MS2 predicts that galena (lead sulphide) in No. 225 (remark: without LO-TO splitting) has a top zone-centre optical mode of 78 1/cm. Experiment gives PbS (Fm-3m) a highest zone-centre phonon of 65.04 cm⁻¹ (300 K, zone-centre TO phonon).
rSCAN gives Sc2GaInN4 in No. 156 (P3m1 ordered phase, 10% dissimilar pairs) (remark: doubtful: it includes the strain energy of another functional's geometry) a formation energy of -1.12 eV atom⁻¹.
PBE+D3(BJ) gives aluminium phosphide (AlP) in No. 216 (in the unit cell of AlAs) an incompressibility of 50 GPa. Experiment gives unstrained AlP (F-43m) a bulk modulus of 95 GPa.
PBE+U gives Mn4Co3HgO12 in No. 204 a unit-cell edge length a of 7.441 Å.
r2SCAN predicts that ordered Nb0.5Ta0.5W in No. 10 (-2.4% isotropic strain within the (001) plane) has a mean atomic volume of 16.5 Å³/atom.
LDA predicts that VSiC2 in No. 156 (in the unit cell of WSiC2) has a calculated E_gap of 0.00 eV.
MACE-MPA-0 (machine-learned potential) predicts that MnMo in No. 221 has a formation energy of 0.11 eV atom⁻¹.
PBEsol gives an isolated sheet of stannous oxide (SnO) (in-plane strain: -2%, biaxial) (remark: without LO-TO splitting) a top zone-centre optical mode of 545 1/cm.
PBE gives MoW2Si6 in No. 21 a unit-cell edge length a of 4.613 Å, a b-axis lattice constant of 7.998 Å, a cell parameter along the c axis of 6.632 Å, a volumetric mass density of 8.580 g/cm³, a ⟨dNN⟩ of 2.572 Å and a minimum first-shell coordination distance d_min of W of 2.587 Å.
PBE+U gives Al6FeBa2O12 in No. 148 a maximum atom-resolved spin moment of 3.770 μB.
LDA predicts that AlCu2Ni in No. 10 ((010) in-plane biaxial strain of +3.6%, no out-of-plane cell relaxation) has a density of electronic states g(E) within roughly 0.2 eV on either side of the Fermi level of 0.443 states/eV per atom, a Fermi-surface average of vF of 5.365 10⁵ m/s, a strain-induced change in total energy of 33.74 meV atom⁻¹ and an average of the two in-plane principal stresses (tension taken as positive) of 12.12 GPa.
optB88-vdW predicts that half-Heusler SnPdHf has a Voigt–Reuss–Hill shear modulus of 54.70 GPa, an E_Hill of 142.5 GPa, an elastic stiffness coefficient c11 of 178.5 GPa, an elastic stiffness coefficient c12 of 90.86 GPa and an elastic stiffness coefficient c44 of 63.45 GPa.
PET-MAD-S 1.6 (machine-learned potential) predicts that Mg10SSe8Te in No. 8 has a mean atomic volume of 26.6 Å³/atom.
r2SCAN gives InGaO3 in R3c (+0.8% biaxial strain in the (11-20) plane) a calculated minimum direct band gap of 2.365 eV. In experiments on unstrained InGaO3 (β-Ga2O3 type, C2/m), the band gap is 3.3 eV (approximate).
PBE predicts that MnNi in No. 123 (remark: doubtful) has a density of electronic states g(E) within roughly 0.4 eV on either side of the Fermi level of 0.941 states/eV per atom.
PBEsol gives ordered Ge0.75Si0.25 in No. 186 a mean atomic volume of 22.2 Å³/atom.
r2SCAN gives Ti7HfSi7Ge in No. 6 a unit-cell edge length a of 6.588 Å, a b-axis lattice constant of 3.663 Å, a cell parameter along the c axis of 10.08 Å, a volumetric mass density of 5.344 g/cm³, a ⟨dNN⟩ of 2.498 Å and a β angle of the conventional unit cell of 90.31 °.
PBEsol predicts that CoCuSr2O6 in No. 123 (uniaxially strained by -1% along [100]) has a mean atomic volume of 11.0 Å³/atom.
PET-OMat-S (machine-learned potential) predicts that NiFePd2O4 in No. 12 has an incompressibility of 149 GPa.
PBE predicts that CuInH2O2 in No. 115 (external pressure of 4 GPa) has a mean atomic volume of 10.7 Å³/atom.
SCAN gives Hf2PbBaO6 in No. 123 (remark: doubtful: it includes the strain energy of another functional's geometry) a formation energy of -3.26 eV atom⁻¹.
PBE gives a sheet of TlGaSSe (remark: doubtful) an E_vac − E_VBM of 6.62 eV.
PBE gives RuPtNiSi6 in P3m1 a density of electronic states g(E) within roughly 0.2 eV on either side of the Fermi level of 0.264 states/eV per atom.
PBE+D3(BJ) predicts that VScAs2Br2 in No. 6 has a calculated E_gap of 0.59 eV.
PBEsol predicts that B6P in R-3m (+2% biaxial strain in the (10-10) plane) has a static dielectric constant ε0 of 7.9.
PET-OMat-S (machine-learned potential) predicts that ordered Mg0.2Hg0.8Se in No. 119 has a mean atomic volume of 30.0 Å³/atom.
PBE gives TiWO4 in No. 65 (uniaxially strained by +2% along [010]) a density of electronic states g(E) within roughly 0.2 eV on either side of the Fermi level of 0.623 states/eV per atom, a strain-induced change in total energy of 4.902 meV atom⁻¹ and a uniaxial stress σ (positive in tension) of 7.255 GPa.
MACE-MPA-0 (machine-learned potential) predicts that AlMo2W in No. 40 (uniaxially strained by -2.4% along [001]) has a strain-induced change in total energy of 8.575 meV atom⁻¹ and a uniaxial stress σ (positive in tension) of -7.552 GPa.
PBEsol predicts that In4ScY3B4N12 in No. 156 has a CBM effective mass of 0.60 m0.
HSEsol gives SnPbP2 in No. 160 a calculated minimum direct band gap of 1.449 eV.
r2SCAN+rVV10 predicts that BaMoP2O8 in C2/m (+1.6% biaxial strain in the (001) plane) has a calculated E_gap of 0.00 eV.
PBE gives AlIn2Cu3O6 in No. 12 (+4.5% isotropic strain within the (010) plane) a CBM effective mass of 0.47 m0.